First-principles data

Task: estimate the PBEsol result for Zr$_{2}$SrBaO$_{6}$ in P4/mmm (+4.5% [100]/[001] shear strain) (remark: doubtful).
Answer: hole mass (harmonic mean over directions) 1.261 m_e

Q: What does r2SCAN give for SiGe in Pmna (biaxially strained by -2% in the (001) plane)?
A: The lowest optical phonon at the zone centre (negative if imaginary) is 78.95 cm⁻¹.

Q: What does LDA give for Ge$_{2}$BiSb$_{3}$Te$_{8}$ in Pm (+6.75% [100]/[010] shear strain)?
A: The calculated band gap is 0.00 eV.

Q: What does PBEsol give for ScInO$_{3}$ in R32?
A: The volume is 12.2 Å³ per atom.

Q: What does PBE give for PbGaCr$_{6}$ in Pm$\bar{3}$?
A: The volume is 13.4 Å³ per atom.

Q: What does PET-OMat-S (machine-learned potential) give for CoTiSi in P$\bar{6}$2m (-0.75% uniaxial strain parallel to [0001])?
A: The volume is 12.9 Å³ per atom.

Task: estimate the PBEsol result for B$_{2}$NAs in P3m1.
Answer: volume 9.7 Å³ per atom

Task: estimate the vdW-DF-cx result for MoWO$_{6}$ in Amm2 (remark: doubtful: the gap is so narrow that the bands may be crossed or inverted).
Answer: calculated band gap 0.04 eV

Task: estimate the LAK result for SiGeO$_{4}$ in F$\bar{4}$3m (remark: doubtful).
Answer: hole mass (harmonic mean over directions) 1.762 m_e

Task: estimate the LDA result for Mn$_{2}$SeTe in P3m1 (remark: not the ground state; doubtful: it includes the strain energy of another functional's geometry).
Answer: energy of formation 0.35 eV per atom

Task: estimate the PBEsol result for Al$_{3}$CoPt$_{4}$ in P3m1.
Answer: density of states within about 0.2 eV of the Fermi level 0.645 states/eV per atom, spin polarisation near the Fermi level -26.68 % and largest spin moment on one atom 1.126 μB

Task: estimate the MACE-MPA-0 (machine-learned potential) result for CoVGe in P6$_{3}$/mmc.
Answer: energy of formation -0.30 eV per atom

Task: estimate the PBE result for Ti$_{2}$TaBa$_{3}$O$_{9}$ in P4/mmm.
Answer: density of states within about 0.4 eV of the Fermi level 0.197 states/eV per atom

Task: estimate the r2SCAN result for Cd$_{2}$AsCl in R$\bar{3}$m.
Answer: density of states within about 0.2 eV of the Fermi level 0.179 states/eV per atom and mean Fermi velocity 5.202 10⁵ m/s

Q: What does PBE give for MoN in P63/mmc (+0.8% uniaxial strain along [11-20])?
A: The calculated band gap is 0.00 eV.
Experimentally, unstrained MoN (P63mc) has a band gap of 0 eV (a metal, no gap).

Task: estimate the PBEsol result for Al$_{11}$Cd in Amm2.
Answer: density of states within about 0.4 eV of the Fermi level 0.383 states/eV per atom

Q: What does PET-OMat-S (machine-learned potential) give for Al$_{2}$Pt$_{3}$Ti in P$\bar{3}$m1?
A: The lowest optical phonon at the zone centre (negative if imaginary) is 76.34 cm⁻¹.

Q: What does PBE0@PBE give for SnPtS2Se2 in P3m1 (+2.25% shear strain between [11-20] and [0001]) (remark: doubtful)?
A: The calculated smallest direct gap is 2.204 eV.

Q: What does HSE06 give for CoFeF$_{4}$ in Cmmm (-2.4% uniaxial strain parallel to [010])?
A: The net moment is 0.17 μB per atom.

Q: What does r2SCAN give for Cd$_{5}$S$_{3}$Te$_{2}$ in R3m?
A: The volume is 29.1 Å³ per atom.

Q: What does PBE give for MoVTi$_{2}$Si$_{4}$ in Pmm2?
A: The volume is 14.5 Å³ per atom.

Task: estimate the PBEsol result for Sn$_{2}$NiPdCu$_{4}$ in Pmm2.
Answer: longest distance from Pd to its first shell of neighbours 2.861 Å

Task: estimate the PBE result for GeSi$_{5}$C$_{6}$ in P31m.
Answer: hole mass (harmonic mean over directions) 0.664 m_e

Q: What does PBE give for NiCo$_{2}$VSi$_{2}$ in Pmc2$_{1}$ (biaxially strained by +2.4% in the (001) plane)?
A: The net moment is 0.34 μB per atom.

Q: What does r2SCAN+SOC give for BiLiO$_{2}$ in R$\bar{3}$m?
A: The hole mass (harmonic mean over directions) is 1.182 m_e.

Q: What does LDA+U give for Ti$_{2}$AlAuO$_{6}$ in Pmm2 (at a pressure of 10 GPa) (remark: doubtful)?
A: The mean electron mass is 1.50 electron masses.

Q: What does HSE06@PBE give for Cd2SeSO6 in Pm?
A: The calculated smallest direct gap is 4.679 eV.

Task: estimate the PBE result for CdHgSTe in R3m (lattice fixed to that of HgZnSTe).
Answer: mean distance to the nearest neighbour 2.570 Å and mean distance from the Cd site to its 4 nearest neighbours 2.638 Å

Task: estimate the AIREBO (force field) result for rhombohedral graphite (C) in R-3m (started as R-3m (form 2)) (remark: doubtful: it includes the strain energy of another functional's geometry).
Answer: energy relative to the P63/mmc structure -0.42 meV/atom

Task: estimate the PET-MAD-S 1.6 (machine-learned potential) result for Zr$_{4}$GeSb$_{7}$ in Pm (biaxially strained by -0.8% in the (001) plane).
Answer: energy relative to the unstrained cell 1.509 meV/atom and mean in-plane stress, positive in tension -1.308 GPa

Task: estimate the PET-OMat-S (machine-learned potential) result for Zn$_{2}$SrAs$_{2}$ in P4/nmm.
Answer: volume 21.9 Å³ per atom

Q: What does HSE06@PBE give for Mo$_{2}$W$_{2}$S$_{3}$Se$_{5}$ in Pm (biaxially strained by +1.2% in the (001) plane)?
A: The calculated band gap is 1.15 eV.